L10 CoPt (P4/mmm), -1.2% uniaxial strain along [110] / hybrid DFT (HSE06) / near-Fermi-level density of states (DOS, window half-width ≈ 0.2 eV) 0.392 states/eV per atom / spin polarization ratio near the Fermi energy -43.59 % / maximum atom-resolved spin moment 2.357 Bohr magnetons [measured: CoPt (P4/mmm): ordered moment 1.7 μB (for Co, on a powder)]
Co3Ni (Pm-3m) / DFT-PBEsol / softest optical mode frequency at q = 0 (negative if unstable) 183.4 cm⁻¹
CaO2 (Immm), -2.25% biaxial strain in the (100) plane, other dimensions held / SCAN / calculated band gap Eg 2.5 eV
NbZrGe2As2 (P4mm) / DFT (r2SCAN) / softest optical mode frequency at q = 0 (negative if unstable) 96.78 cm⁻¹
TaNiSi (F-43m), external pressure of 10 GPa / HSE12s / near-Fermi-level density of states (DOS, window half-width ≈ 0.2 eV) 0.490 states/eV per atom / average band velocity magnitude at EF 5.310 10⁵ m/s
ordered Ga2Te1.5Se1.5 (P1) / PET-OMat-S (machine-learned potential) / E_form -0.5 eV/atom
ordered Hf0.5Ti0.5Ru (P4/mmm) / DFT (LDA) (remark: doubtful) / average band velocity magnitude at EF 7.038 10⁵ m/s
ordered Ge0.5Si0.5C (P-6m2), uniaxial strain ∥ [11-20]: +1%, transverse dimensions constant / GFN1-xTB (tight binding) (remark: without LO-TO splitting) / highest-frequency Γ mode without LO–TO splitting 858 cm⁻¹
Ti3VCN3 (P4mm) / PET-MAD-S 1.6 (machine-learned potential) / E_form -1.6 eV/atom
LiCdBi (F-43m) / DFT (LDA) / isotropic shear modulus μ (Hill approximation) 18.61 GPa / VRH-averaged elastic modulus E 48.55 GPa / elastic constant C11 58.98 GPa / elastic constant C12 32.55 GPa / elastic constant C44 23.41 GPa / polycrystalline Poisson's ratio ν (Hill average) 0.304
LiRuF6 (P312), under biaxial strain of -1.2% in the (0001) plane / SevenNet-l3i5+D3(BJ) (machine-learned potential) / V/N 12 Å³/atom
SnSiP2 (Cm) / r²SCAN+D3(BJ) / maximum phonon frequency at Γ (simulation cell) 475.9 cm⁻¹ / mixing energy relative to SiP and SnP in the R3m structure 30.45 meV per atom
BeZn2CdS4 (P-42m) / DFT (r2SCAN) / lattice parameter a 5.414 Å / lattice constant c 5.314 Å / volumetric mass density 4.056 g/cm³ / mean NN distance 2.246 Å
ScIrSi (P-62m) / MS1 / near-Fermi-level density of states (DOS, window half-width ≈ 0.2 eV) 0.296 states/eV per atom
BiSb3S6 (Cm) / rVV10 / E_form -0.4 eV/atom
BeCdSn2As4 (I-42m) / DFT (r2SCAN) (remark: doubtful) / electron band mass 0.04 m_e
YPdZnSi2 (I-4m2) / DFT (r2SCAN) / lattice parameter a 4.024 Å / lattice constant c 10.37 Å / volumetric mass density 6.266 g/cm³ / mean NN distance 2.531 Å
LaYInGe (Amm2) / DFT-PBEsol / V/N 27 Å³/atom
Zn3HgS2Se2 (R3m) / Stillinger-Weber (force field) / softest optical mode frequency at q = 0 (negative if unstable) 47.93 cm⁻¹
ordered Ga0.25Al0.75N (P-4m2), biaxially strained by +2% in the (100) plane, cell otherwise fixed / DFT-PBEsol / strain energy per atom 12.41 meV per atom / direction-averaged in-plane stress σip (positive for tension) 9.101 GPa
Sn2ZrS3Te3 (P3m1) / rVV10 / elastic constant C33 34.87 GPa / elastic constant C44 7.14 GPa / polycrystalline Poisson's ratio ν (Hill average) 0.317
Co3Zn (P4/mmm) / DFT-PBEsol / softest optical mode frequency at q = 0 (negative if unstable) 143.6 cm⁻¹
SrZn2Pd3 (P6/mmm) / AM05 / near-Fermi-level density of states (DOS, window half-width ≈ 0.4 eV) 0.309 states/eV per atom / maximum phonon frequency at Γ (simulation cell) 236.3 cm⁻¹
CsNaCdO2 (C2/m) / MACE-MPA-0 (machine-learned potential) / V/N 21 Å³/atom